GeSe, sheet, +1.5% biaxial strain in its plane by PBEsol → mean nearest-neighbour (NN) spacing 2.502 Å, vertical height h between the lowest and highest atoms 2.616 Å, shortest center-to-vertex distance in the Se coordination polyhedron 2.502 Å, longest Se bond length in the first coordination shell 2.675 Å
S$_3$SeSnW [No. 156] by rev-vdW-DF2 → average volume per atom 21.2 Å³/atom
CaF2-type cobalt disilicide by LDA → average volume per atom 12.2 Å³/atom [measured: volume = 12.87 Å³/atom (diffraction)]
B$_2$HfMgO$_6$ [No. 148] by PBEsol → m$_e$* 1.88 m_e
CdLu2S4 [Fd-3m], on the lattice of MgLu2S4 by PW91 → calculated band gap E$_g$ 0.89 eV [measured: unstrained CdLu2S4 (Fd-3m): band gap = 2.5 eV (powder, 300 K, optical)]
Li$_2$Se$_2$V [No. 115] by LDA → total magnetic moment per atom 0.58 μ_B/atom
Al$_2$As$_4$Ga$_3$P [No. 160], [0001] axis strained uniaxially by +2% by PBE → unit-cell edge length a 4.012 Å, lattice parameter c 50.29 Å, ρ$_{calc}$ 4.219 g/cc, mean nearest-neighbour (NN) spacing 2.461 Å, shortest center-to-vertex distance in the P coordination polyhedron 2.414 Å, longest P bond length in the first coordination shell 2.444 Å
Mg2TiGeO6 [R3], at 5 GPa by r2SCAN → average volume per atom 9.7 Å³/atom